Computed values

Formula & Space group & System & Functional & Remark & Result & experimental value \\
\hline
cubic antiperovskite Ca$_{3}$NSb & - & +0.8% strain applied along the [001] axis & PBEsol & - & V/N 22.3 Å³/atom & unstrained Ca3NSb (Pm-3m): volume = 22.87 Å³/atom (diffraction) \\
In2BP2As & I-4m2 & - & PET-OMAD-S (machine-learned potential) & without LO-TO splitting & highest-frequency Γ mode without LO–TO splitting 585 1/cm & - \\
RbBiS$_{2}$ & R-3m & - & r2SCAN & doubtful & hole effective mass (harmonic mean over directions) 0.898 m0 & - \\
NiAg3 & P-6m2 & - & PET-OMat-S (machine-learned potential) & - & G$_{Hill}$ 33.35 GPa; Hill-averaged Young's modulus 90.51 GPa; elastic constant C$_{11}$ 157.2 GPa; elastic constant C$_{12}$ 95.05 GPa; elastic constant C$_{13}$ 68.58 GPa; elastic constant C$_{33}$ 172.1 GPa & - \\
ordered Mg$_{0.5}$Zn$_{0.5}$ & Pmma & - & PBEsol & - & V/N 17.2 Å³/atom & - \\
AlB2-type HfB2 & P6/mmm & - & PBE & - & V/N 9.9 Å³/atom & volume = 9.90 Å³/atom (diffraction) \\
InAlP2 & P3m1 & - & PET-OMAD-S (machine-learned potential) & - & E$_{f}$ -0.36 eV/atom & - \\
L12 Cu$_{3}$Pd & Pm-3m & - & PBEsol & - & polycrystalline longitudinal sound velocity 5.015 km/s; v$_{t}$ (polycrystal) 2.389 km/s; θ$_{D}$ from the mean sound velocity 347.4 K & Cu3Pd (Fm-3m): Debye temperature = 323 K (calorimetric, disordered) \\
ordered Sc$_{0.5}$In$_{0.5}$N & P3m1 & - & PET-OMat-S+D3(BJ) (machine-learned potential) & - & B$_{0}$ 134 GPa & - \\
ordered In$_{0.5}$Al$_{0.5}$N & P3m1 & - & GW (G₀W₀@PBE) & - & theoretical energy band gap 1.88 eV & In0.5Al0.5N (alloy, wurtzite, P63mc): optical gap = 2.56 eV (film, sputtered on sapphire, degenerate n-type 10^20-10^21 cm-3, Burstein-Moss shifted) \\
Pt & Fm-3m & - & PBEsol & doubtful & DOS near E$_{F}$ (about ±0.4 eV) 1.499 states/eV per atom & - \\
alpha-Pt$_{2}$Si & - & - & optB88-vdW & - & V/N 15.9 Å³/atom & volume = 15.49 Å³/atom (diffraction) \\